orthorhombic LaScO3, based on the r2SCAN crystal structure by B3LYP => calculated least direct gap 6.12 eV; vs measured: band gap 6.0 eV (onset of optical conductivity)
strontium magnesium fluoride SrMgF4 in P21 by BEEF-vdW => lattice constant a 7.745 Å, lattice constant b 17.238 Å, lattice constant c 7.959 Å, cell angle β 104.84 degrees
Gd5Si3 in P63/mcm by r2SCAN0 => spin moment of Gd 7.35 μB
antifluorite Rb2O in Fm-3m by optB88-vdW => lattice constant a 6.753 Å; vs measured: a = 6.76 Å (anti-fluorite, 298 K)
beta-K2CrO4 by BEEF-vdW => energy of formation -2.10 eV/atom; vs measured: formation enthalpy -333.4 kcal/mol, or -2.065 eV/atom (291 K)
Pt2B in P63/mmc by optB86b-vdW => lattice constant a 2.926 Å, lattice constant c 10.384 Å
Rb4Ge(P2S6)2 in C2/c, structure from r2SCAN with the rVV10 vdW correction by LC-ωPBE => calculated least direct gap 8.30 eV
galenobismutite (PbBi2S4) by r2SCAN+D4 => bulk modulus 28 GPa; vs measured: bulk modulus 43.9 GPa (galenobismutite, single crystal, single-crystal X-ray diffraction)
PbFCl-type SrClF by HSEsol => calculated band gap 7.17 eV
tetragonal spinel Mn3O4 by MS2 => volume 11.1 Å³/atom; vs measured: volume 11.16 Å³/atom (diffraction)
spinel ZnFe2O4 in Fd-3m by BLYP (remark: the highest polar mode's) => TO phonon at Γ 443 cm⁻¹
schreibersite (Fe3P) by optB86b-vdW => lattice constant a 8.979 Å, lattice constant c 4.349 Å; vs measured: a = 9.104, c = 4.463 Å (tetragonal Ni3P-type, powder, 300 K, X-ray diffraction)
indium telluride In2Te3 in Imm2 by PBE0 => energy of formation -0.45 eV/atom; vs measured: In2Te3 (F-43m): formation enthalpy -47.4 kcal/mol (298 K, combustion calorimetry)
rubidium terbium selenide RbTbSe2 in R-3m by BEEF-vdW (remark: 4f levels left out) => calculated least direct gap 2.75 eV
trigonal SbI3, structure from r2SCAN with the rVV10 vdW correction by LC-ωPBE => calculated band gap 6.62 eV; vs measured: band gap 2.3 eV
NbFeSb half-Heusler by HSE => calculated least direct gap 2.16 eV
intermetallic GdPd3 in Pm-3m by optB88-vdW => spin moment of Gd 6.93 μB
NaBO2 in R-3c by r²SCAN => volume 10.7 Å³/atom; vs measured: volume 11.08 Å³/atom (diffraction)
CsCl-type ZrRu by PBE+D3 => lattice constant a 3.236 Å; vs measured: a = 3.253 Å (diffraction)
Heusler-type Mn3Si by rev-vdW-DF2 => spin moment of Mn 2.04 μB; vs measured: ordered moment 0.2 μB (Heusler type, for Mn, Mn II site, approximate)
intermetallic Ce3Pd3Bi4 in I-43d by revPBE+D3 => lattice constant a 9.859 Å; vs measured: a = 10.052 Å (X-ray diffraction)
KCu4AsS4 in P21 by LAK => volume 20.6 Å³/atom; vs measured: volume 19.65 Å³/atom (293 K, diffraction)
baddeleyite (ZrO2) by revPBE => elastic constant C33 259 GPa, elastic constant C44 64.3 GPa, elastic constant C66 107 GPa
paramelaconite (Cu4O3) by r²SCAN => cohesive energy 4.08 eV per atom
C15 CaAl2 in Fd-3m by LDA => isotropic shear modulus 45.7 GPa, isotropic Young's modulus 111 GPa, isotropic Poisson's ratio 0.209, elastic constant C11 125 GPa, elastic constant C12 32.7 GPa, elastic constant C13 32.7 GPa; vs measured: Young's modulus 85.5 GPa (nanoindentation), C11 97 GPa
thorium selenide Th2Se5 in Pbcn by PBE0 => volume 24.4 Å³/atom; vs measured: volume 24.07 Å³/atom (diffraction)
orthorhombic LaInO3 in Pnma by rVV10 => volume 14.6 Å³/atom; vs measured: volume 13.97 Å³/atom (295 K, diffraction)
Cs2In2(Te4O10)(TeO3)2 in P-1 by r2SCAN+rVV10 => calculated band gap 3.52 eV
1:2 ordered perovskite Ba3MgTa2O9 by B3LYP => static permittivity 32.9; vs measured: static permittivity 24 (ceramic, at 10 GHz)
strontium hexaferrite (SrFe12O19) by r2SCAN+rVV10 => volume 10.6 Å³/atom; vs measured: volume 10.81 Å³/atom (293 K, diffraction)
MgAgAs-type ErPdSb by SCAN => lattice constant a 6.462 Å; vs measured: a = 6.472 Å (single crystal, single-crystal X-ray diffraction)
CdCl2-type NiCl2 in R-3m by PBE0 => energy of formation -1.28 eV/atom; vs measured: formation enthalpy -305.5 kJ/mol, or -1.055 eV/atom (CdCl2 type)